{"compound": "Hf3S4Se2SnTe2", "system": "2D sheet", "method": "PBE", "nearest-neighbor distance averaged over all atoms [Å]": 2.617, "vertical height h between the lowest and highest atoms [Å]": 3.388, "cell length a [Å]": 7.527, "b-axis lattice constant [Å]": 13.27, "average distance between Sn and its 6 nearest neighbours [Å]": 2.756, "average distance between Hf and its 6 nearest neighbours [Å]": 2.687}
{"compound": "zinc-blende ZnS", "space_group": "F-43m", "system": "(110) surface, 11.4 Å film", "method": "LDA", "electron affinity (EA) [eV]": 3.80, "expt.": "electron affinity 3.8 eV ((110) face, photoemission ionisation energy minus band gap)"}
{"compound": "indium phosphide (InP)", "method": "HSE06@PBE", "calculated band gap Eg [eV]": 1.07, "expt.": "band gap 1.35 eV (sphalerite, at Γ)"}
{"compound": "MoS3SeW", "space_group": "Cm", "system": "2D sheet, 1 ML", "method": "LDA", "CBM effective mass [m₀]": 0.41}